Calculated properties

We ran HSE06 on SrCaLa₄In₂N₂ (space group I4/mmm) (uniaxial strain ε = +3.6% along [110]) and found that its average volume per atom is 27.4 Å3/atom.

We ran r²SCAN on wurtzite-derived Mg₂PN₃ and found that its average volume per atom is 10.8 Å3/atom. As measured, Mg2PN3 (Cmc21) has a volume of 10.87 Å³/atom (diffraction).

When MgZnO₂ (space group P6̄m2) (uniaxial strain ε = +1.6% along [11̄00]) is calculated with LDA, the average volume per atom is 10.9 Å3/atom.

When Zn₃HgW₂O₈ (space group P1) (uniaxial strain ε = +1.2% along [001]) is calculated with r²SCAN, the average volume per atom is 14.1 Å3/atom.

We ran LDA on LaCuAl2Ga (space group I4mm) (+1.5% biaxial strain in the (001) plane) and found that its average volume per atom is 18.7 Å3/atom.

When Ca₂MoO₅ (space group C2) (6 GPa) is calculated with HSEsol, the average volume per atom is 13.7 Å3/atom.

When AsS2 (space group C2/m) is calculated with HSE06+D3(BJ), the average volume per atom is 20.0 Å3/atom.

We ran HSE06 on CoSb3 (space group Im-3) (at 1 GPa) and found that its average volume per atom is 22.5 Å3/atom. As measured, CoSb3 (Im-3) at ambient pressure has a volume of 23.69 Å³/atom (diffraction).

We ran PBEsol on Ag₂SI₄ (space group I4/m) and found that its average volume per atom is 32.4 Å3/atom.

We ran r²SCAN on Ba3CdSn2O8 (space group Pm) and found that its average volume per atom is 16.2 Å3/atom.

We ran PET-MAD-S 1.6 (machine-learned potential) on AuCu2SbS4 (space group I-42m) (-1% uniaxial strain along [001]) and found that its average volume per atom is 20.6 Å3/atom.

When SrPb₂SnTe₄ (space group P4/mmm) is calculated with optB88-vdW, the average volume per atom is 35.3 Å3/atom.

We ran PET-OMat-S (machine-learned potential) on La2Ag3Al (space group Cm) and found that its average volume per atom is 24.4 Å3/atom.

When Ti₅MoAl₂C₄ (space group P3̄m1) is calculated with MACE-MPA-0 (machine-learned potential), the average volume per atom is 12.7 Å3/atom.

We ran HSE06 on MgInZr8Cu2 (space group I4/mmm) and found that its average volume per atom is 21.1 Å3/atom.

When α-MgSO₄ is calculated with PET-OMAD-S (machine-learned potential), the average volume per atom is 11.1 Å3/atom. Experimentally, it has a volume of 11.03 Å³/atom (300 K, diffraction).

When ZrTiS₄Br₄ (space group C2) is calculated with rVV10, the average volume per atom is 25.6 Å3/atom.

When Bi2O2Te (space group I4/mmm) is calculated with HSE06, the average volume per atom is 20.1 Å3/atom.

We ran r²SCAN on SrAgZnGa (space group Cm) and found that its average volume per atom is 23.7 Å3/atom.

When c-BP (uniaxial strain ε = -0.8% along [001]) is calculated with HSE06, the average volume per atom is 11.5 Å3/atom. As measured, unstrained BP (F-43m) has a volume of 11.77 Å³/atom (diffraction).

We ran HSE06 on Cs₅AuO₂Se (space group P4/mmm) and found that its average volume per atom is 37.8 Å3/atom.

We ran HSE06 on CaPbTi₂O₆ (space group P4mm) (remark: doubtful: it relaxed to a cell whose proportions differ from the given one's by over 8%) and found that its average volume per atom is 12.9 Å3/atom.

We ran LDA on K₂GeBr₄ (space group C2/m) (under biaxial strain of +0.5% in the (001) plane) and found that its average volume per atom is 29.3 Å3/atom.

When HfMoTi2S8 (space group P3m1) is calculated with rVV10, the average volume per atom is 20.0 Å3/atom.